Simulation summary

| compound | space group | case | experiment | theory | remark | result |
|---|---|---|---|---|---|---|
| 2H-gallium(II) sulfide | - | two-dimensional crystal, 4-layer-thick film | GaS (P63/mmc): ionisation energy = 6.5 eV | PBE+D3(BJ) | - | E_vac − E_VBM 5.71 eV |
| ordered Si0.125Ge0.875 | P-43m | - | - | DFT (PBE) | - | volume per atom 23.5 Å³ per atom |
| AlBAs2 | R3m | (11-20) facet, 12.8-Å-thick slab | - | HSE06 hybrid DFT | - | calculated smallest direct gap 1.431 eV |
| Al3Pt2Nb | Pmc2_1 | (1 1 0) facet, 3.7-Å-thick slab | - | r2SCAN meta-GGA | doubtful | density of states within about 0.2 eV of the Fermi energy 0.329 states/eV per atom |
| ordered Al0.5Ga0.5As | I-4m2 | silicon-on-aluminum substitution (SiAl), 1 in every 8 substituted | - | HSE06 hybrid DFT | doubtful | net spin magnetization integrated over the cell 0.000 μB; largest local magnetic moment (spin contribution) 0.000 μB |
| zinc-blende gallium phosphide | - | (1 1 0) facet, 9.6-Å-thick slab | ionisation energy = 5.95 eV ((110) face) | PBE+D3(BJ) | - | E_vac − E_VBM 5.33 eV |
| ordered In0.25Al0.75N | P3m1 | neutral indium vacancy (VIn), supercell size: 32 atoms | - | PBE+D3 | doubtful: the moment doesn't fit the electron count, so bands are partly filled on this k-mesh | net spin magnetization integrated over the cell 2.266 μB; largest local magnetic moment (spin contribution) 0.528 μB |
| InAuO2 | R-3m | - | - | DFT-LDA | - | density of states within about 0.4 eV of the Fermi energy 0.179 states/eV per atom |